Computed values

| Compound | Space group | System | Functional | Volume [Å3/atom] | experiment |
|---|---|---|---|---|---|
| C10H8BrN3O2 | P21/m | +2% biaxial strain in the (001) plane | rVV10 | 10.8 | unstrained C10H8BrN3O2 (P21/m): volume 11.25 Å³/atom (295 K, diffraction) |
| Ga2Ta3Zr | Fmm2 | - | GGA-PBEsol | 17.3 | - |
| AgAuIr8 | P2/m | - | r²SCAN | 14.7 | - |
| CoRuW2 | P4/mmm | - | LDA | 13.4 | - |
| rhombohedral Se | R-3 | - | vdW-DF3-opt2 | 26.0 | volume 27.51 Å³/atom (diffraction) |
| Co4SnU | F-43m | - | HSE | 13.4 | - |
| Lu2Mg2O5 | P63/mmc | - | GGA-PBEsol | 13.5 | - |
| Co2MoPt | P4/mmm | - | r²SCAN | 12.9 | - |